Calculated properties

Compound & Symmetry & System & Theory & Remark & Result & measured \\
\hline
W3MoSe8 & Imm2 & - & rVV10 & - & unit cell dimension a 3.353 Å; lattice constant b 26.34 Å; unit-cell parameter c 5.809 Å & - \\
hexagonal Pd$_2$As & - & - & DFT-r2SCAN & - & unit cell dimension a 6.683 Å; unit-cell parameter c 3.645 Å; calculated density 10.17 g/cm³; ⟨d$_{NN}$⟩ 2.537 Å; minimum distance between any two atoms 2.483 Å & a = 6.65, c = 3.583 Å (β, Fe2P type (C22), X-ray powder diffraction), density 10.33 g/cm³ (β, Fe2P type (C22), directly measured density) \\
A15 Nb$_3$Ga & Pm-3n & - & DFT-PBEsol & - & unit cell dimension a 5.116 Å & a = 5.17 Å (arc-melted, annealed) \\
ordered NiGe$_{0.25}$Si$_{0.75}$ & Pm & - & DFT-PBEsol & - & unit cell dimension a 5.137 Å; lattice constant b 3.394 Å; unit-cell parameter c 5.570 Å; calculated density 6.696 g/cm³; ⟨d$_{NN}$⟩ 2.278 Å; angle β between the conventional lattice vectors a and c 90.06 deg & - \\
CdZnSnO4 & Imma & - & DFT-PBEsol & - & unit cell dimension a 6.171 Å; lattice constant b 6.414 Å; unit-cell parameter c 9.070 Å & - \\
Mg$_2$Ni$_3$P & R-3m & - & DFT-PBE & - & unit cell dimension a 4.989 Å; unit-cell parameter c 10.85 Å & a = 4.971, c = 10.961 Å (X-ray diffraction) \\
Ga4N3As & P3m1 & - & DFT (LDA) & - & unit cell dimension a 3.310 Å; unit-cell parameter c 11.29 Å & - \\
TiMoSe$_4$ & P-6m2 & Nb$_{Ti}$, 25% Nb-doped & r²SCAN+D3(BJ) & - & unit cell dimension a 3.382 Å; unit-cell parameter c 12.86 Å; ⟨d$_{NN}$⟩ (dopant site, 6-fold coordination) 2.565 Å; change in average atomic volume 0.120 % & - \\
Ti2CN & R-3m & - & DFT (LDA) & - & unit cell dimension a 2.980 Å; unit-cell parameter c 14.63 Å & - \\
BaPtSi$_3$ & I4mm & - & DFT-PBEsol & - & unit cell dimension a 4.384 Å; unit-cell parameter c 9.978 Å & a = 4.408, c = 10.017 Å (single crystal, single-crystal X-ray diffraction) \\
Bi$_4$V$_4$O$_{15}$Cl & P1 & - & DFT-r2SCAN & - & unit cell dimension a 6.931 Å; lattice constant b 7.114 Å; unit-cell parameter c 7.389 Å & - \\
NiCuAl$_2$ & P4/mmm & - & DFT-PBEsol & - & unit cell dimension a 2.885 Å; unit-cell parameter c 5.887 Å; calculated density 5.973 g/cm³; ⟨d$_{NN}$⟩ 2.497 Å; minimum distance between any two atoms 2.477 Å & - \\
Hf$_2$SSe$_2$Te & P3m1 & Br$_{Te}$, 25% Br-doped & r²SCAN+D3(BJ) & - & unit cell dimension a 3.747 Å; unit-cell parameter c 12.57 Å; ⟨d$_{NN}$⟩ (dopant site, 3-fold coordination) 2.769 Å; change in average atomic volume -1.241 % & - \\
RuRhGa$_2$ & Fm-3m & - & DFT-PBEsol & - & unit cell dimension a 5.976 Å; calculated density 10.69 g/cm³; ⟨d$_{NN}$⟩ 2.588 Å; minimum distance between any two atoms 2.588 Å & - \\
Ge$_2$SiC$_3$ & Cm & - & DFT-r2SCAN & - & unit cell dimension a 10.52 Å; lattice constant b 3.183 Å; unit-cell parameter c 4.637 Å & - \\
β-Si$_3$N$_4$ & - & Al$_{Si}$, on 1 of 12 sublattice sites & DFT-r2SCAN & - & unit cell dimension a 7.642 Å; unit-cell parameter c 2.917 Å; ⟨d$_{NN}$⟩ (dopant site, 4-fold coordination) 1.828 Å; change in average atomic volume 1.643 % & - \\
InGaSe2 & P-6m2 & - & PBE+D3(BJ) & - & unit cell dimension a 3.891 Å; unit-cell parameter c 16.45 Å & - \\
antifluorite Mg$_2$Ge & Fm-3m & - & DFT-PBE & - & unit cell dimension a 6.413 Å; calculated density 3.053 g/cm³; ⟨d$_{NN}$⟩ 2.777 Å; avg. distance from Ge to its 8 NNs 2.777 Å & a = 6.378 Å, density 3.09 g/cm³ (298 K) \\
rock-salt PbS & - & - & DFT-r2SCAN & - & unit cell dimension a 5.979 Å; calculated density 7.435 g/cm³; ⟨d$_{NN}$⟩ 2.990 Å; avg. distance from Pb to its 6 NNs 2.990 Å & a = 5.95 Å (rock salt), density 7.6 g/cm³ (cubic, 298 K) \\
Hf$_5$CN$_4$ & R-3m & - & DFT-PBEsol & - & unit cell dimension a 3.197 Å; unit-cell parameter c 39.02 Å & - \\
Ba$_3$Al$_2$Si$_2$ & Immm & - & DFT-PBEsol & - & unit cell dimension a 4.269 Å; lattice constant b 5.019 Å; unit-cell parameter c 19.89 Å & a = 4.204, b = 5.081, c = 19.57 Å (diffraction, on the paper's own axes) \\
ordered In$_{0.2}$Al$_{0.8}$Sb & Cm & Sn$_{Sb}$ (site 5 of 5), on 1 of 15 sublattice sites & DFT-r2SCAN & - & unit cell dimension a 7.659 Å; lattice constant b 4.426 Å; unit-cell parameter c 18.24 Å; ⟨d$_{NN}$⟩ (dopant site, 4-fold coordination) 2.683 Å; change in average atomic volume -0.067 % & - \\
ZnO & F-43m & - & DFT-PBE & - & unit cell dimension a 4.629 Å & a = 4.47 Å (zinc-blende) \\
C14 ScOs$_2$ & - & Ti$_{Sc}$, on 1 of 12 sublattice sites & DFT-r2SCAN & - & unit cell dimension a 5.163 Å; unit-cell parameter c 8.545 Å; ⟨d$_{NN}$⟩ (dopant site, 16-fold coordination) 3.053 Å; change in average atomic volume -0.457 % & - \\
CdHgCa$_2$S$_4$ & P3m1 & Cl$_{S}$ (next to 1 Ca and 3 Cd), on 1 of 16 sublattice sites & DFT-PBE & - & unit cell dimension a 4.424 Å; unit-cell parameter c 13.88 Å; ⟨d$_{NN}$⟩ (dopant site, 4-fold coordination) 2.914 Å; change in average atomic volume 1.907 % & - \\
ordered Al$_{1.5}$Ga$_{0.5}$O$_3$ & R3 & Sn$_{Al}$ (site 2 of 3), 8.33% Sn-doped & DFT-r2SCAN & - & unit cell dimension a 4.891 Å; unit-cell parameter c 13.15 Å; ⟨d$_{NN}$⟩ (dopant site, 6-fold coordination) 2.164 Å; change in average atomic volume 3.486 % & - \\
B2 HfCo & Pm-3m & W$_{Hf}$, on 1 of 16 sublattice sites & DFT-PBEsol & not the ground state & unit cell dimension a 3.098 Å; ⟨d$_{NN}$⟩ (dopant site, 8-fold coordination) 2.671 Å; change in average atomic volume -0.738 % & - \\
ordered Ga$_{0.25}$Al$_{0.75}$N & P-43m & Se$_{N}$, on 1 of 16 sublattice sites & DFT-PBEsol & - & unit cell dimension a 4.481 Å; ⟨d$_{NN}$⟩ (dopant site, 4-fold coordination) 2.345 Å; change in average atomic volume 5.135 % & - \\
Hf$_3$MoN$_4$ & Pmn2$_1$ & Nb$_{Hf}$ (site 1 of 3), 16.7% Nb-doped & DFT (LDA) & - & unit cell dimension a 5.690 Å; lattice constant b 5.940 Å; unit-cell parameter c 5.121 Å; ⟨d$_{NN}$⟩ (dopant site, 6-fold coordination) 2.197 Å; change in average atomic volume -1.223 % & - \\
NbSTe & R3m & - & PBE+D3(BJ) & - & unit cell dimension a 3.463 Å; unit-cell parameter c 18.80 Å; calculated density 6.446 g/cm³; ⟨d$_{NN}$⟩ 2.572 Å; mean interlayer d-spacing 6.265 Å & - \\
Ba3CdF8 & Pm & La substituting for Ba (site 1 of 3), 1 in 6 & DFT-PBEsol & - & unit cell dimension a 6.556 Å; lattice constant b 3.960 Å; unit-cell parameter c 7.626 Å; ⟨d$_{NN}$⟩ (dopant site, 9-fold coordination) 2.505 Å; change in average atomic volume -0.089 % & - \\
CuCrO2 & C2/m & - & DFT-PBEsol & - & unit cell dimension a 4.930 Å; lattice constant b 2.958 Å; unit-cell parameter c 5.962 Å & - \\